Q: What does DFT (PBEsol) give for beta-Sn3N4 (P63/m) (-4.5% uniaxial strain along [0001])?
A: The V/N is 16.2 Å3/atom.

Task: estimate the DFT (PBE) result for SnSi7C8 (R3m) (+2% uniaxial strain along [11-20], other dimensions held).
Answer: calculated min. direct gap 2.102 eV

Task: estimate the DFT (PBEsol) result for Fe (Fm-3m) (remark: doubtful).
Answer: V/N 9.9 Å3/atom
Experiment gives it a volume of 11.58 Å³/atom (diffraction).

Q: What does PET-MAD-S 1.6 (machine-learned potential) give for FHK$_2$ (P4/mmm, tetragonal) (biaxial ε$_∥$ = +3%, (110) plane)?
A: The V/N is 21.1 Å3/atom.

Task: estimate the SCAN result for NaLiS$_2$ (sodium lithium sulfide) (P6$_3$/mmc, hexagonal) (uniaxial strain ε = -0.8% along [1$\bar{1}$00]).
Answer: calculated min. direct gap 1.269 eV

Task: estimate the DFT (PBE) result for a freestanding sheet of Bi$_2$In$_3$Sb$_2$ScTe$_{12}$ (biaxial strain ε$_∥$ = -1.5%).
Answer: strain energy per atom 3.283 meV per atom and average in-plane stress (tensile positive) -1.102 N/m

Task: estimate the DFT (PBEsol) result for Ba$_2$O$_6$TeZn (Fm$\bar{3}$m, cubic) (biaxial ε$_∥$ = +1%, (001) plane).
Answer: lowest Γ-point phonon frequency excluding acoustic modes (imaginary reported as negative) 97.64 cm⁻¹

Q: What does PET-OMAD-S (machine-learned potential) give for YPd2Si2 (I4/mmm)?
A: The V/N is 16.6 Å3/atom.

Q: What does DFT (PBEsol) give for AsLi$_2$MgO$_8$PPb (P3, trigonal)?
A: The V/N is 11.2 Å3/atom.

Q: What does TPSS give for Au$_2$CdMnCl$_6$ (gold cadmium manganese chloride) (R3, rhombohedral)?
A: The calculated bandgap is 1.58 eV.

Task: estimate the HSE06 hybrid DFT result for Ga$_2$AlAs$_3$ (gallium aluminum arsenide) (P3m1, trigonal) (biaxial ε$_∥$ = +0.8%, (0001) plane).
Answer: calculated min. direct gap 1.435 eV

Task: estimate the BLYP result for As$_2$Ga$_3$InP$_2$ (Pmm2, orthorhombic) (biaxial ε$_∥$ = +0.5%, (001) plane).
Answer: electron effective mass 0.05 m_e

Task: estimate the revPBE result for rock-salt vanadium mononitride (Fm$\bar{3}$m, cubic) (same cell size and shape as TiN) (remark: doubtful: the cell's symmetry or starting geometry may have kept it from a lower structure).
Answer: bulk modulus 196 GPa
Experimentally, VN (Fm-3m) has a bulk modulus of 267.7 GPa (film, from elastic constants measured by line-focus acoustic microscopy).

Q: What does r2SCAN meta-GGA give for Ba$_3$ZrTi$_2$O$_9$ (barium zirconium titanium oxide) (Amm2, orthorhombic) (biaxial ε$_∥$ = +2%, (001) plane) (remark: doubtful)?
A: The reciprocal of the direction-averaged inverse hole effective mass is 1.502 m_e.

Task: estimate the rev-vdW-DF2 result for MnPO3 (C2/m).
Answer: net magnetization 1.00 μ_B/atom

Task: estimate the DFT (PBE) result for Mn$_2$SSe (P3m1, trigonal) (remark: not the ground state; doubtful).
Answer: density of electronic states g(E) within roughly 0.2 eV on either side of the Fermi level 0.363 states/eV per atom and spin polarization near the Fermi level -37.42 %

Task: estimate the PET-OMat-S (machine-learned potential) result for Nb4AlC3 (P63/mmc) (+0.75% uniaxial strain along [1-100]).
Answer: strain energy per atom 0.751 meV per atom and uniaxial stress σ (positive in tension) 2.430 GPa

Task: estimate the DFT (PBEsol) result for SnPb3S4 (Cmmm) (at 2 GPa).
Answer: lowest Γ-point phonon frequency excluding acoustic modes (imaginary reported as negative) -32.41 cm⁻¹

Q: What does PBE+D3(BJ) give for NbS$_3$SeW (P3m1, trigonal) (biaxial ε$_∥$ = -1.2%, (0001) plane)?
A: The strain energy per atom is 4.519 meV per atom and the average in-plane stress (tensile positive) is -3.165 GPa.

Task: estimate the PBE0 result for Hf3Si3N8 (P-6).
Answer: calculated bandgap 4.18 eV

Task: estimate the PET-MAD-S 1.6 (machine-learned potential) result for Sn$_9$Si$_7$ (tin silicide) (Pm, monoclinic).
Answer: ΔE$_f$ 0.18 eV per atom

Q: What does PET-OMAD-S (machine-learned potential) give for CaClF (F$\bar{4}$3m, cubic)?
A: The V/N is 19.1 Å3/atom.
When CaClF (P4/nmm) is measured, the volume is 17.23 Å³/atom (diffraction).

Task: estimate the PET-MAD-S 1.6+D3(BJ) (machine-learned potential) result for Sb$_2$Se$_2$Te (R$\bar{3}$m, rhombohedral) (biaxial ε$_∥$ = +1%, (0001) plane).
Answer: lowest Γ-point phonon frequency excluding acoustic modes (imaginary reported as negative) 58.71 cm⁻¹

Q: What does DFT (PBEsol) give for Pb2BiNbO6 (Pmm2) (at 4 GPa)?
A: The electron effective mass is 0.47 m_e.

Task: estimate the revPBE result for cubic Li3Bi (Fm-3m) (-2.25% uniaxial strain along [111]).
Answer: lowest Γ-point phonon frequency excluding acoustic modes (imaginary reported as negative) 150.4 cm⁻¹

Q: What does DFT-LDA give for BiGaAsSb (R3m)?
A: The density of electronic states g(E) within roughly 0.2 eV on either side of the Fermi level is 0.541 states/eV per atom.

Task: estimate the SevenNet-l3i5 (machine-learned potential) result for CrMnAs$_2$ (chromium manganese arsenide) (P$\bar{3}$m1, trigonal).
Answer: isotropic shear modulus μ (Hill approximation) 50.07 GPa, Hill-averaged Young's modulus 128.8 GPa, C11 167.4 GPa, C12 94.86 GPa, C13 58.52 GPa and C33 153.6 GPa

Q: What does WC give for CoFe (Pm-3m)?
A: The net magnetization is 2.21 μ_B/atom.
Measurements on it find a saturation moment per atom of 2.35 μB (CsCl type (B2), atomically ordered).

Task: estimate the DFT (PBEsol) result for TiNb$_2$Mo$_5$ intermetallic (Cm, monoclinic) (biaxial ε$_∥$ = -2.4%, (001) plane).
Answer: density of electronic states g(E) within roughly 0.2 eV on either side of the Fermi level 0.653 states/eV per atom

Q: What does DFT (PBEsol) give for O$_4$SiSn (Cmmm, orthorhombic)?
A: The bulk modulus is 242 GPa.

Q: What does DFT (PBE) give for TaW$_3$Si$_8$ (tantalum tungsten silicide) (C2/m, monoclinic) (uniaxial strain ε = +3% along [100])?
A: The lattice parameter a is 8.848 Å, the cell parameter along the b axis is 3.215 Å, the c-axis lattice parameter is 12.60 Å, the ρ is 9.301 g/cm³, the average nearest-neighbour interatomic distance is 2.633 Å and the shortest center-to-vertex distance in the W coordination polyhedron is 2.615 Å.

Q: What does MACE-MPA-0 (machine-learned potential) give for AgMn$_2$InTe$_4$ (silver manganese indium telluride) (I$\bar{4}$2m, tetragonal)?
A: The ΔE$_f$ is -0.25 eV per atom.